IrO2 in P42/mnm by r2SCAN → E_form -0.96 eV/atom; vs expt.: formation enthalpy -250 kJ/mol
BaGd2ZnO5 in Pnma by r2SCAN+D3 → E_form -3.14 eV/atom
C15 LaIr2 by rev-vdW-DF2 → E_form -0.74 eV/atom
Cs2CdSn3Se8 in P212121 by HSEsol → E_form -0.75 eV/atom
La2Zr2O7 in Fd-3m by B3LYP → E_form -3.85 eV/atom; vs expt.: formation enthalpy -4102 kJ/mol (powder, 298 K, high-temperature oxide melt drop solution calorimetry)
TiNiSb in F-43m by r2SCAN, corrected for spin-orbit coupling → E_form -0.55 eV/atom
Tl2TeBr6 in P4/mnc by vdW-DF-cx → E_form -0.60 eV/atom
C15 HoRh2 by vdW-DF-cx → E_form -0.76 eV/atom